First-principles data

PBE+U linear response, Monte Carlo run on HeCoF₃ (space group I4/mcm, #140), transition: Néel finished: Néel temperature by linear response = 521 K
PBE run on SnRuS (space group P21/c) finished: calculated band gap = 0.00 eV
HSE06 run on RbCsO (space group Pnma, #62) finished: calculated least direct gap = 3.57 eV
r2SCAN run on InScS₃ (space group Fddd, #70), without spin polarization finished: volume = 22.2 Å³/atom
r²SCAN+rVV10 run on ScTl₂CsCl₆ (space group F4̄3m, #216) finished: formation energy = -1.95 eV/atom
r2SCAN run on elpasolite FeNaRb₂F₆ finished: magnetisation μ0M in r2SCAN = 0.00 T
HSE06 run on Lu2WO6 (space group Aea2) finished: calculated least direct gap = 4.11 eV, density = 9.14 g/cm³, energy above competing phases = 56 meV/atom
PBEsol, harmonic run on SrAu2ThO4 (space group C2/m), element: Th finished: lowest optical phonon at Γ (negative if imaginary) by PBEsol = 55 cm⁻¹, highest phonon at Γ without the LO shift by PBEsol = 654 cm⁻¹, lowest phonon among the waves that double the cell (negative if imaginary) by PBEsol = 7 cm⁻¹, most imaginary phonon (negative, or 0 if there is none) by PBEsol = 0 cm⁻¹, top of the phonon spectrum by PBEsol = 667 cm⁻¹, mean phonon frequency by PBEsol = 255 cm⁻¹
r²SCAN+rVV10 run on VBaN₂I (space group C222₁, #20) finished: shear modulus = 25.2 GPa, Young's modulus = 61.5 GPa
r²SCAN+rVV10 run on GaSe (space group P-6m2) finished: magnetic moment = 0.00 μB/atom
HSE06 run on CuMoTe2Cl (space group P-3m1) finished: calculated least direct gap = 1.34 eV
PBE run on Ni₆P (space group Pmmn, #59) finished: volume = 11.2 Å³/atom
a study of an altermagnet's splitting in HSE06 (with r²SCAN+rVV10's k-mesh correction) run on Co₂MgCs₂Se₄ (space group P4₂/nnm, #134) (remark: from a coarse k-mesh) finished: mean altermagnetic splitting in HSE06 = 0.096 eV
r2SCAN run on LiUB₂O₆ (space group R3̄, #148) finished: formation energy = -2.85 eV/atom
r2SCAN run on Au₉K₂Rb₂ (space group R3̄m, #166) finished: formation energy = -0.27 eV/atom
r2SCAN run on Ir₂BaGe₅ (space group P4mm, #99) finished: formation energy = -0.40 eV/atom
r2SCAN run on ZrOs3 (space group Pm-3m) finished: volume = 15.6 Å³/atom
r²SCAN+rVV10 run on CrCsF₃ (space group Cc, #9) finished: volume = 17.1 Å³/atom
r2SCAN run on CaSiN2 (space group Pna21) finished: volume = 12.4 Å³/atom [measured: CaSiN2 (Pbca): volume = 12.11 Å³/atom (150 K, diffraction)]
r²SCAN+rVV10 run on AmBO3 (space group Pnma) finished: formation energy = -3.07 eV/atom
r²SCAN+rVV10 run on Rh₅Mn₄Ge (space group R3̄m, #166) finished: largest atomic moment = 3.90 μB, magnetisation = 0.00 T, size of the spin polarisation at Fermi level = 0.0 %, lead of parallel spins over the best other order = -14 meV per magnetic atom
r²SCAN+rVV10 run on NaK₂As (space group P6₃/mmc, #194) finished: volume = 31.6 Å³/atom
r²SCAN+U+rVV10 run on VCo₂O₄ (space group I4₁/amd, #141) finished: formation energy = -1.74 eV/atom
PBEsol run on AuTlS₂ (space group P4/mbm, #127) finished: formation energy = -0.17 eV/atom
r²SCAN+rVV10 run on CsTaO2F2 (space group P-62m) finished: magnetic moment = 0.00 μB/atom
r2SCAN run on Bi₃PbRh₂ (space group Pm, #6) finished: formation energy = -0.17 eV/atom
r²SCANh run on Ra2TiPoO6 (space group Fm-3m) finished: calculated least direct gap = 3.23 eV, density = 8.85 g/cm³, energy above competing phases = 8 meV/atom
r2SCAN run on Cr₂HgLi₂O₈ (space group C2/m, #12) finished: formation energy = -1.73 eV/atom
HSE06 run on double perovskite YBa₂SbO₆ (space group Fm3̄m, #225) finished: magnetic moment = 0.00 μB/atom
r²SCAN+rVV10 run on Fe₃Ag₂Cl₁₃ (space group P1, #1) finished: formation energy = -0.92 eV/atom
r2SCAN run on RuCsBr₆ (space group F4̄3m, #216) finished: volume = 37.9 Å³/atom
PBE run on GdO₂H (space group R3̄m, #166) finished: formation energy = -2.48 eV/atom